crystal	space group	experiment	theory	compression modulus [GPa]
MnWN2	P63/mmc	-	r2SCAN	275
orthorhombic CdPt<sub>3</sub>O<sub>6</sub>	Cmmm	-	r2SCAN+rVV10	227
orthorhombic V<sub>4</sub>Co<sub>2</sub>Ni<sub>3</sub>Si<sub>3</sub>	Amm2	-	r2SCAN	205
TiSb2	I4/mcm	bulk modulus = 91 GPa (CuAl2-type, resonant ultrasound spectroscopy)	PBE	89
orthorhombic VRuPt	Cmmm	-	r2SCAN	261
orthorhombic CeB<sub>2</sub>C	Pmma	-	r2SCAN	165
CrNiSi	Imma	-	r2SCAN	171
rhombohedral CdPtCl<sub>6</sub>	R-3	-	r2SCAN+rVV10	42
monoclinic CsP<sub>2</sub>O<sub>4</sub>N	Cm	-	r2SCAN	39
orthorhombic TaReB	Cmcm	-	PBE	313
tetragonal NaPt<sub>2</sub>P	P4/nmm	-	r2SCAN	54
monoclinic U<sub>3</sub>O<sub>8</sub>	C2/m	-	r2SCAN+U	97
hexagonal Cr<sub>2</sub>BeB<sub>6</sub>	P6/mmm	-	r2SCAN	217
monoclinic RbCoGe<sub>2</sub>O<sub>6</sub>	C2/c	-	r2SCAN+rVV10	99
monoclinic KLaGeS<sub>4</sub>	P2<sub>1</sub>	-	r2SCAN	22
VRe3B2	Fmm2	-	r2SCAN	369